Computed values

| Formula | Symmetry | System | Theory | Remark | Result | experimental value |
|---|---|---|---|---|---|---|
| Ba4AgAu2Bi | R-3m, No. 166 | - | HSE12s | - | DOS near EF (about ±0.4 eV) 0.514 states/eV per atom | - |
| Cu2CdSnSe4 | C2 | - | GGA-PBEsol | - | cell volume per atom 24 Å³/atom | Cu2CdSnSe4 (I-42m): volume 24.26 Å³/atom (diffraction) |
| In3Ga3P2As4 | P3m1 | - | GGA-PBEsol | - | E_f -0.2 eV/atom | - |
| Bi2O2Se | I4/mmm, No. 139 | uniaxial [100] strain of -1.5% | HSE | - | calculated Eg^dir 2.129 eV; harmonic mean of the directional hole effective masses 0.448 m_0; strain energy 1.758 meV atom⁻¹; applied uniaxial stress (σ > 0 for tension) -2.017 GPa | unstrained Bi2O2Se (I4/mmm): hole mass 0.3 m_e (single crystal, transverse, ARPES) |
| HfZr4Hg | P4/mmm | on the lattice of HfZr4Zn | LDA | - | DOS near EF (about ±0.2 eV) 0.956 states/eV per atom | - |
| cotunnite HfO2 | Pnma | - | HSE | - | a 5.502 angstrom; b lattice parameter 3.296 angstrom; c 6.431 angstrom; crystallographic density Dx 11.99 g/cm³; average nearest-neighbor distance ⟨dNN⟩ 2.123 angstrom | HfO2 (phase not stated): density 10.108 g/cm³ (X-ray diffraction) |
| CsTcI6 | R-3m, No. 166 | - | LDA | - | minimum optical phonon frequency ω_min at the Γ point (imaginary modes negative) -31.39 cm-1 | - |
| RbAg2AuS2 | C2/c, No. 15 | - | r2SCAN-L | doubtful: it includes the strain energy of another functional's geometry | E_f -0.5 eV/atom | - |
| Cu3TaS3Te | R3m, No. 160 | - | GGA-PBEsol | - | a 7.985 angstrom; c 9.231 angstrom; crystallographic density Dx 5.818 g/cm³; average nearest-neighbor distance ⟨dNN⟩ 2.346 angstrom | - |
| Cr2Cu2SbS6 | C2/m, No. 12 | 120° spin-spiral state | HSE | - | calculated VBM–CBM gap 0.0 eV | - |
| Ti2AuAg | Pmma, No. 51 | - | r²SCAN | - | cell volume per atom 17 Å³/atom | - |
| Sc3GaAl3P7 | R3m, No. 160 | - | PET-MAD-S 1.6 (machine-learned potential) | - | minimum optical phonon frequency ω_min at the Γ point (imaginary modes negative) 11.58 cm-1 | - |
| MoSeTe | Cm, No. 8 | -0.5% equibiaxial strain in (100) | rev-vdW-DF2 | - | cell volume per atom 23 Å³/atom | - |
| Ni2VSi | Pmc2_1, No. 26 | - | GGA-PBEsol | - | DOS near EF (about ±0.2 eV) 0.837 states/eV per atom | - |
| Pb3Mg3S2Se4 | Cm | - | SevenNet-l3i5 (machine-learned potential) | - | minimum optical phonon frequency ω_min at the Γ point (imaginary modes negative) 16.86 cm-1 | - |
| KAgHgS2 | C2/m | - | LDA | doubtful: it includes the strain energy of another functional's geometry | E_f -0.5 eV/atom | - |
| Pb2ZnO2Cl2 | C2/m | -1.5% biaxial strain in the (001) plane | HSE | - | calculated Eg^dir 3.734 eV | - |
| Ag4Fe2Sn2Se7S | Pm | at 4 GPa | r²SCAN | - | calculated Eg^dir 0.685 eV | - |
| C5FeSe5 | C2/c | +2% biaxial strain in the (100) plane | r2SCAN+rVV10 | - | harmonic mean of the directional hole effective masses 1.199 m_0 | - |
| NbRu5Al4 | P4/mmm, No. 123 | - | WC | - | DOS near EF (about ±0.2 eV) 0.614 states/eV per atom | - |
| CaCd2P2 | P-3m1, No. 164 | - | GGA-PBEsol | - | a 4.252 angstrom; c 6.930 angstrom; crystallographic density Dx 5.002 g/cm³; average nearest-neighbor distance ⟨dNN⟩ 2.672 angstrom; shortest Cd–neighbor distance in the first coordination shell 2.600 angstrom; d_max from Cd to its first coordination shell 3.113 angstrom | a = 4.277, c = 7.031 Å (CaAl2Si2 type, X-ray diffraction), density 4.87 g/cm³ (CaAl2Si2 type, X-ray density, X-ray diffraction) |
| Li2ZnSiTe4 | I-4, No. 82 | - | TASK | - | conduction-band effective mass 0.77 m_0 | - |
| Zr2CoNi3Ge3 | Amm2, No. 38 | +1% equibiaxial strain in (001) | r²SCAN | - | a 3.967 angstrom; b lattice parameter 10.09 angstrom; c 6.446 angstrom; crystallographic density Dx 8.177 g/cm³; average nearest-neighbor distance ⟨dNN⟩ 2.483 angstrom; shortest Ni–neighbor distance in the first coordination shell 2.387 angstrom | - |
| ordered Sc0.5Ga0.5N | P-3m1, No. 164 | - | r²SCAN | - | absorption edge at α = 10 μm⁻¹ 2.418 eV; optical reflectance for 589 nm light 28.35 %; refractive index at 589 nm 3.253; imaginary part of the refractive index at 589 nm 0.273; refractive index at 193 nm 2.700; imaginary part of the refractive index at 193 nm 1.844 | - |
| MgMn2Hg2Te5 | Cm, No. 8 | AFM, alternating (010) planes | AM05 | - | maximum site-projected spin moment 4.543 μB | - |
| CoPtAl2 | P21 | - | PET-OMat-S (machine-learned potential) | - | cell volume per atom 14 Å³/atom | - |
| Sr2MgH6 | P-3m1, No. 164 | - | SevenNet-0 (machine-learned potential) | - | E_f -0.5 eV/atom | - |
| Sc4Bi3Se | Cmmm, No. 65 | Immm ordered phase, 42% dissimilar pairs | SevenNet-0 (machine-learned potential) | - | cell volume per atom 26 Å³/atom | - |
| PtRhCo8 | P4/m, No. 83 | +1% equibiaxial strain in (001) | GGA-PBEsol | - | DOS near EF (about ±0.2 eV) 1.199 states/eV per atom; spin polarization near EF -63.43 %; maximum site-projected spin moment 1.699 μB; mean biaxial stress (tension positive) 2.532 GPa | - |
| PtPdNi6Si4 | Pm, No. 6 | - | HSE | - | DOS near EF (about ±0.4 eV) 0.250 states/eV per atom | - |
| Ru2AgCu4 | R3m, No. 160 | - | SevenNet-0 (machine-learned potential) | - | cell volume per atom 14 Å³/atom | - |
| Hf2S3 | C2/m, No. 12 | - | r²SCAN | - | DOS near EF (about ±0.2 eV) 0.404 states/eV per atom | - |